Simulation summary

Within evGW0 from r2SCAN, O₄Y₂ [C2/m, No. 12] is found to have an Eg^dir (evGW₀) of 7.00 eV.
GeSe₂ (germanium diselenide) [Ibam, No. 72] was studied in evGW0 from r2SCAN, where its Eg^dir (evGW₀) equals 2.45 eV. In experiments on GeSe2 (P21/c), the band gap is 2.74 eV (at an unstated temperature).
ordered ZnSe₀.₈S₀.₂ [I-4, No. 82] was studied in evGW0 from r2SCAN, where its Eg^dir (evGW₀) equals 3.08 eV. When ZnSe0.8S0.2 (P63mc) is measured, the band gap is 2.84 eV (nanostructure, UV-vis absorption edge).
ordered Sc₀.₂₅Al₀.₇₅N [Amm2, No. 38] was studied in evGW0 from r2SCAN, where its Eg^dir (evGW₀) equals 5.16 eV.
Within evGW0 from r2SCAN, SiClF₃ (trifluorochlorosilane) [P2₁, No. 4] is found to have an Eg^dir (evGW₀) of 11.50 eV.
Within evGW0 from r2SCAN, HgSeTe₂Zn₂ [Cmc2₁, No. 36] is found to have an Eg^dir (evGW₀) of 1.67 eV.
Within evGW0 from r2SCAN, BiHf₂NaO₆ [Imm2, No. 44] is found to have an Eg^dir (evGW₀) of 5.20 eV.
wolframite-type scandium niobate was studied in evGW0 from r2SCAN, where its Eg^dir (evGW₀) equals 5.83 eV. Measurements on ScNbO4 (P2/c) find a band gap of 4.8 eV (monoclinic wolframite-type, powder, UV-vis diffuse reflectance).